First-principles data

Fe-Co compound FeCo2 (P4/mmm) / OFR2 / largest atomic moment 2.81 μB / magnetisation 2.22 T / size of the spin polarisation at Fermi level 65 % / lead of parallel spins over the best other order 163 meV per magnetic atom
Nb-Mo compound Nb3Mo7 (P4/mmm) / r²SCAN / magnetic moment 0.00 μB per atom
jacobsite (MnFe2O4), gap: HSE06, wavelength: 589, thickness: 500 / r2SCAN+U with independent particles and HSE06's gap / spread of the onset of absorption between polarisations 0.00 eV / absorption coefficient at 589 nm 0.51 per μm / limiting solar efficiency of a film 500 nm thick 17.0 % / electronic permittivity by independent particles 5.34
B2 O6 Sn1 Zr1 (R-3) / r²SCAN / theoretical band gap 3.78 eV
Ir2HfIn (I4/mmm), (112) surface / r²SCAN / adsorption energy of H2O by r2SCAN -0.95 eV / adsorption energy of NH3 by r2SCAN -1.20 eV / adsorption energy of H2O less that of NH3 by r2SCAN 0.249 eV
C14 FeBe2 (P63/mmc) / r²SCAN / volume 8.6 Å³ per atom; vs lab value: volume = 8.84 Å³/atom (diffraction)
ordered Hf0.25Zr0.75C (Pm-3m) / GGA-PBEsol / formation energy -0.94 eV per atom
Cr11 Si24 Te1 (C2), spin polarisation off / r2SCANh / formation energy 0.12 eV per atom
Sc-Mg-Hf compound Sc2MgHf (P4/mmm) / r²SCAN / shear modulus 37 GPa / Young's modulus 93 GPa
barium sulfide BaS2 (C2/c) / an optimally tuned hybrid (PBE-based) / tuned share of exact exchange at short range 41.6 % / spread of the Wannier function that it's tuned on 4.53 Å²
zinc-blende AlP, Fe_Al defect / the study of a defect (r2SCAN, along one configuration coordinate) / width of the defect's emission band at half its height, at 300 K 0.18 eV
tin niobium oxide SnNbO4 (Cm), (001) face / r²SCAN / surface energy 0.71 J/m²